crystal  symmetry  case  theory  volume [Å³ per atom]  measured
tetragonal RuIrGeSi  P4mm, #99  -  r2SCAN+SOC  13.5  -
trigonal W2Ag  P-3m1, #164  -  EAM (force field)  17.0  -
tetragonal RuAl2  P4/mmm, #123  -  r²SCAN  16.7  -
CrB-type vanadium monoboride  -  -  r²SCAN  9.0  volume = 9.16 Å³/atom (295 K, diffraction)
LiIrGa2  Fm-3m  -  LDA  13.2  volume = 13.53 Å³/atom (diffraction)
antifluorite diberyllium carbide  -  under 20 GPa  PBEsol  6.1  Be2C (Fm-3m) at ambient pressure: volume = 6.77 Å³/atom (diffraction)
trigonal MgB2C2  P-3m1, #164  -  PET-OMat-S+D3(BJ) (machine-learned potential)  7.2  -
rock-salt sodium bromide  -  -  LDA  24.6  volume = 26.65 Å³/atom (305 K, diffraction)